Simulation summary

linear response in r2SCAN gives Li<sub>2</sub>NiSi (F-43m) an electron-phonon coupling constant λ (r2SCAN) of 0.36. r2SCAN+U predicts that alpha-CoV<sub>2</sub>O<sub>6</sub> (C2/m) has a bulk modulus B<sub>0</sub> of 60 GPa. DFT-r2SCAN gives the (12-1) surface of GdBiFe2O6 (P21/m) an E<sub>vac</sub> − E<sub>VBM</sub> of 5.7 eV. r2SCAN+rVV10 predicts that CuHf<sub>4</sub>S<sub>8</sub> (F-43m) has a bulk modulus B<sub>0</sub> of 74 GPa. DFT-r2SCAN predicts that orthorhombic ε-Ga<sub>2</sub>O<sub>3</sub> has a hydrostatic piezoelectric coefficient d<sub>h</sub> of 1.1 pC/N, a minimum principal piezoelectric strain coefficient for a field along the polar axis of -3.6 pC/N, a largest shear piezoelectric strain constant of 15.3 pC/N and a k²_max (thickness-shear mode) of 7.2 %. r2SCAN+rVV10 predicts that a (001) slab of Cd<sub>2</sub>Se<sub>3</sub>S (Cm) has a surface energy γ of 0.3 J/m². DFT-r2SCAN gives Cu4CdZnO8 (P2/c) a formation energy per atom of -0.9 eV per atom. HSE06 with spin-orbit coupling where it matters, at 300 K gives Sb<sub>2</sub>TeS<sub>2</sub> (Pnma) (carriers: electrons) a HSE06 electron DOS mass of 0.93 m_e. DFT-r2SCAN predicts that Zn<sub>2</sub>AsI (Pna2<sub>1</sub>) has a volume of 27 Å^3/atom. r2SCAN+rVV10 predicts that rock-salt PbSe (Fm-3m) has a theoretical E<sub>gap</sub> of 0.6 eV. When PbSe (Fm-3m) is measured, the band gap is 0.27 eV (powder, diffuse reflectance). DFT-HSE06 gives CuGaSi2As4 (Pc) a maximum phonon frequency ω<sub>max</sub> at Γ (HSE06, no NAC) of 422 1/cm, an IR intensity of the strongest mode (HSE06) of 264 km/mol per formula unit, a volume-normalized sum of all IR mode intensities calculated with HSE06 of 6.97 km/mol per Å³, a fraction of the total IR intensity in the strongest line (HSE06) of 22 % and a HSE06 frequency of the most intense IR mode of 399 1/cm. DFT-r2SCAN predicts that Bi<sub>2</sub>Hg<sub>4</sub>TaF<sub>12</sub> (P1) has a volume of 19 Å^3/atom. r2SCAN+rVV10 gives Cs<sub>2</sub>Pt<sub>3</sub>HfTe<sub>6</sub> (R-3m) a bulk modulus B<sub>0</sub> of 23 GPa. DFT-r2SCAN gives PbCdTe<sub>2</sub> (I-42d) a mass density of 5.78 g/cm³, an E<sub>hull</sub> (compound itself excluded from the hull) of 147 meV per atom and a cohesive energy of the solid of 2.50 eV per atom. DFT-r2SCAN predicts that Tb<sub>5</sub>YN<sub>4</sub> (R-3m) has a volume of 19 Å^3/atom. r2SCAN+rVV10 gives In<sub>2</sub>SiCl<sub>6</sub> (Fm-3m) a magnetic moment of 0.0 μB per atom. DFT-r2SCAN gives Mg<sub>6</sub>B<sub>2</sub>N (P-6m2) a mass density of 2.16 g/cm³, an E<sub>hull</sub> (compound itself excluded from the hull) of 55 meV per atom, a cohesive energy of the solid of 3.32 eV per atom and a DOS at the Fermi level of 0.20 per eV per atom. Boltzmann equation in the hybrid HSE06 predicts that LaCu<sub>2</sub>O<sub>4</sub> (C2/m) (temperature: 300) (remark: without scattering by spins, k-mesh untested) has a mean phonon thermal conductivity at 300 K from Boltzmann transport with the HSE06 hybrid functional of 8.44 W/m-K, a κ<sub>L</sub> along the lowest-κ<sub>L</sub> direction (HSE06, 300 K) of 5.06 W/m-K and a lattice thermal conductivity anisotropy κ<sub>max</sub>/κ<sub>min</sub> at 300 K (HSE06) of 3. DFT-r2SCAN predicts that the (100) surface of spinel LiTi2O4 (Fd-3m) has a surface energy γ of 1.1 J/m². DFT-r2SCAN gives TiNb (Cmmm) a r.m.s. velocity on the Fermi surface of 4.87 10⁵ m/s, a plasma frequency along the a axis of 6.73 eV, a ħω_p,b of 6.67 eV and a plasma frequency ω<sub>p</sub> along c of 6.10 eV. DFT-r2SCAN gives Ag3VSe4 (P-43m) a formation energy per atom of -0.4 eV per atom. r2SCAN+rVV10, from the Fermi surface predicts that Cu<sub>3</sub>Se<sub>4</sub> (P-3m1) has an average Drude plasma frequency of 3.52 eV. HSE06, on the structure from r2SCAN+rVV10 predicts that hexagonal MoTe<sub>2</sub> has an ion-clamped dielectric constant from the HSE06 hybrid functional of 14.86. Experimentally, MoTe2 (P63/mmc) has an electronic permittivity of 20.3 (2H, in the basal plane, infrared reflectivity). DFT-r2SCAN predicts that Cs<sub>2</sub>RbTa<sub>3</sub>O<sub>6</sub>(BO<sub>3</sub>)<sub>2</sub> (Amm2) has a formation energy per atom of -2.8 eV per atom. r2SCAN+rVV10 predicts that Ba<sub>7</sub>Bi<sub>8</sub>O<sub>24</sub> (R32) has a min ω<sub>opt</sub>(Γ) of -272 1/cm and a frequency of the highest optical mode at q = 0 neglecting LO–TO splitting of 524 1/cm. DFT-r2SCAN predicts that LiInSeS (R3m) has an ion-clamped dielectric constant (r²SCAN) of 6.70. DFT-HSE06 gives Mg3NiO4 (I4/mmm) a maximum phonon frequency ω<sub>max</sub> at Γ (HSE06, no NAC) of 628 1/cm, an IR intensity of the strongest mode (HSE06) of 2318 km/mol per formula unit, a volume-normalized sum of all IR mode intensities calculated with HSE06 of 63.95 km/mol per Å³, a fraction of the total IR intensity in the strongest line (HSE06) of 49 % and a HSE06 frequency of the most intense IR mode of 407 1/cm. DFT-PBEsol gives VCrGa2 (I4/mmm) a bulk modulus B<sub>0</sub> of 137 GPa. DFT-r2SCAN predicts that BaCdGeS4 (Ama2) has an electronic contribution to the dielectric constant of 4.82. DFT-r2SCAN gives LiAlSi<sub>7</sub>As<sub>2</sub> (C2/m) a volume of 21 Å^3/atom. DFT-PBEsol predicts that Zr2BeSi2As2 (P-4m2) has a bulk modulus B<sub>0</sub> of 121 GPa. DD-r2SCANH with spin-orbit coupling predicts that CaSbS<sub>2</sub>F (Pca2<sub>1</sub>) has a theoretical E<sub>gap</sub> of 1.5 eV.